Task: estimate the PBEsol result for Na2Te in P63/mmc.
Answer: volume 27.9 Å³ per atom
When Na2Te (Fm-3m) is measured, the volume is 32.42 Å³/atom (diffraction).